First-principles data

Crystal, Space group, System, Method, Remark, Result, lab value
LiCuBr2, "P-4m2, tetragonal", "freestanding sheet, 2-layer-thick film", HSE06, -, calculated band gap 3.85 eV, -
Co3Ni3Cd2N2, "Pmmm, orthorhombic", -, revPBE, -, D(E) averaged from about 0.4 eV below to about 0.4 eV above E_F 0.817 states/eV per atom; degree of spin polarisation around E_F -41.64 %; largest atomic spin magnetic moment 1.063 Bohr magnetons, -
ordered Mg0.5Zn0.5O (11-20), "R-3m, rhombohedral", thickness t = 7.5 Å, PBEsol, -, E_vac − E_VBM 4.72 eV, -
Cd3AlGaSnO8, "Cm, monoclinic", -, PBE, -, conduction-band effective mass 0.18 m₀, -
CaCl2, Fm-3m, "neutral Ca vacancy, 24-atom cell", PBE+D3(BJ), "doubtful: the moment doesn't fit the electron count, so bands are partly filled on this k-mesh", total spin magnetic moment of the cell 1.183 Bohr magnetons; largest atomic spin magnetic moment 0.106 Bohr magnetons, -
Rb4Au7Sn2, "R-3m, rhombohedral", -, r2SCAN, -, mean atomic volume 30.5 Å3/atom, volume 29.88 Å³/atom (diffraction)
ordered PdTe1.25Se0.75, "P3m1, trigonal", -, PBEsol, -, theoretical density 8.149 g cm⁻³; average nearest-neighbor distance 2.610 Å; cell parameter a 7.864 Å; c-axis lattice parameter 4.948 Å; average distance between Te and its 3 nearest neighbours 2.667 Å; average distance between Se and its 3 nearest neighbours 2.575 Å, -
1T-PtSSe, -, -, LDA, doubtful: it includes the strain energy of another functional's geometry, formation enthalpy -0.47 eV/atom, -
Al5GaSb6 (010), "Cm, monoclinic", thickness t = 13.2 Å, PBE, -, electron affinity (EA) 4.04 eV, -
ordered Sr0.5Ca2.5Sn0.5Ge0.5O, "Amm2, orthorhombic", -, PBEsol, -, calculated band gap 0.00 eV, -
ordered Al0.5Ga0.5N, "P-4m2, tetragonal", "neutral V_Ga center, 32-atom simulation cell", r2SCAN+D3(BJ)-ATM, "doubtful: the cell, or its vacuum, may be too small for this result", total spin magnetic moment of the cell 1 Bohr magnetons; largest atomic spin magnetic moment 0.361 Bohr magnetons, -
NiPd2Co, "P-6m2, hexagonal", -, PBEsol, -, calculated band gap 0.00 eV, -
ZrTiSi4, F222, "(110) surface, 8.6 Å film", PBE, -, D(E) averaged from about 0.2 eV below to about 0.2 eV above E_F 0.641 states/eV per atom, -
Bi3AlO6, "R3, rhombohedral", -, PBE, -, mean atomic volume 14.6 Å3/atom, -
BiSbSe3, R3m, "sheet, 2 layers", HSEsol, doubtful, electron affinity (EA) 5.02 eV, -
orthorhombic palladium diselenide, "Pbca, orthorhombic", "neutral Pd_Se center, supercell of 24 atoms, under selenium-rich conditions", rVV10, -, ΔE_f 1.53 eV, -
CrB-type ZrNi (110), -, thickness t = 12.5 Å, PW91, -, surface energy γ 2.15 J/m^2, -
MnBi2S4, "R-3m, rhombohedral", -, rev-vdW-DF2, -, calculated band gap 0.79 eV, -
MgAg2 (001), "Cmcm, orthorhombic", thickness t = 11.9 Å, PW91, "doubtful: the k-mesh, or the interpolation on it, may be too coarse", WF 4.25 eV, -
CoPd, P-6m2, "(11-20) surface, 8.0 Å film", r2SCAN, doubtful: it includes the strain energy of another functional's geometry, surface energy γ 1.73 J/m^2, -
SnSi4C3Ge2, "P3m1, trigonal", "neutral V_C center (site 2 of 3), 30-atom simulation cell", r2SCAN, -, D(E) averaged from about 0.4 eV below to about 0.4 eV above E_F 0.179 states/eV per atom, -
ordered Ta0.5Nb0.5P, "Pc, monoclinic", "Te_P center (site 2 of 2), site fraction 1/16", r2SCAN, -, calculated largest E_g near the Fermi energy 0.204 eV, -
CuPt-ordered InGaP2, R3m, "neutral In-on-P antisite (next to 1 Ga and 3 In), 28-atom cell, from the pure elements", SevenNet-l3i5 (machine-learned potential), -, ΔE_f 1.84 eV, -
α-silicon nitride, -, "C_N center (site 4 of 4), site fraction 1/16", PBEsol, -, substitutional energy 4.15 eV, -